Computed values

ordered SnSe₀.₅S₀.₂₅Te₀.₂₅ (Cmmm, no. 65), same cell size and shape as Pb₄Se₂STe / SevenNet-l3i5 (machine-learned potential) / lowest optical phonon frequency at Γ (imaginary shown as negative) -86.90 cm^-1
Li₂PdH₄ (I4/mmm, no. 139) / DFT-PBEsol / CBM effective mass 0.33 m_e
AsNS2F6 (C2/m), at 1 GPa / rVV10 (remark: without LO-TO splitting) / ω_max(Γ) 1474 cm^-1
CoCuAg₈ (Cmmm, no. 65) / DFT-PBEsol (remark: not the ground state) / DOS within ~0.2 eV of EF 0.534 states/eV per atom / spin polarization around the Fermi energy -55.13 % / isotropic shear modulus μ (Hill approximation) 41.78 GPa / VRH Young's modulus 113.0 GPa / max. atomic spin moment ms 1.530 μB / isotropic Poisson ratio (VRH) 0.353
ordered W₀.₅Mo₀.₅Pt (Pmm2, no. 25) / MACE-MPA-0 (machine-learned potential) / isotropic shear modulus μ (Hill approximation) 135.9 GPa / VRH Young's modulus 355.7 GPa / isotropic Poisson ratio (VRH) 0.309 / polycrystalline longitudinal sound velocity 5.199 km s⁻¹ / vt (polycrystal) 2.733 km s⁻¹ / Debye temperature from elastic constants 366.6 K
BeAg2TiS4 (I-42m) / SCAN / computed VBM–CBM gap 1.20 eV
Zr₄AuIn₃ (P4/mmm, no. 123) / SevenNet-l3i5 (machine-learned potential) / lowest optical phonon frequency at Γ (imaginary shown as negative) 39.61 cm^-1
AgZrSe₂ (P3̄m1, no. 164) / DFT-HSE06 / Debye temperature from elastic constants 225.5 K
LaRuGeN (P4/nmm) / DFT-PBEsol / elastic modulus C33 272.2 GPa / elastic modulus C44 67.02 GPa / isotropic Poisson ratio (VRH) 0.329 / polycrystalline longitudinal sound velocity 5.259 km s⁻¹ / vt (polycrystal) 2.658 km s⁻¹ / Debye temperature from elastic constants 344.9 K
HgZn₅S₃Se₃ (P3m1, no. 156) / LDA (VWN) / computed min. direct gap 0.577 eV
Ta₂Ti₂CN (P3̄m1, no. 164) / PET-MAD-S 1.6 (machine-learned potential) (remark: without LO-TO splitting) / ω_max(Γ) 629 cm^-1
SrPt₂Hg₃ (P6/mmm, no. 191) / DFT-PBEsol / ΔEf -0.36 eV atom⁻¹
LiSrAs (P4/nmm, no. 129) / GAM / volume 24.9 Å3/atom [observed: LiSrAs (Pnma): volume 23.13 Å³/atom (295 K, diffraction)]
wurtzite CdSe (P63mc), -0.75% uniaxial strain along [11-20] / DFT-PBEsol (remark: doubtful) / isotropic average of the lattice thermal conductivity tensor at 300 K 7.394 W/(m·K) / basal-plane (⊥ c) lattice thermal conductivity at T = 300 K 7.158 W/(m·K) / κph ∥ c at 300 K 7.866 W/(m·K) / mean κ_lat of the monoisotopic crystal at T = 300 K 7.591 W/(m·K) [observed: CdSe (hexagonal, P63mc): thermal conductivity 6.9 W/(m K) (single crystal, along c, undoped); unstrained CdSe (P63mc): thermal conductivity 7.498 W/(m K) (295 K, photopyroelectric diffusivity and effusivity); unstrained CdSe (hexagonal, point group 6mm, P63mc): thermal conductivity 6.2 W/(m K) (single crystal, in the basal plane, 293 K)]
ordered In₀.₂Al₀.₈Sb (I4̄m2, no. 119) / DFT-PBEsol / bulk modulus B0 51 GPa
BaAu₂Si (Pmmn, no. 59) / r2SCAN+rVV10 / DOS within ~0.2 eV of EF 0.479 states/eV per atom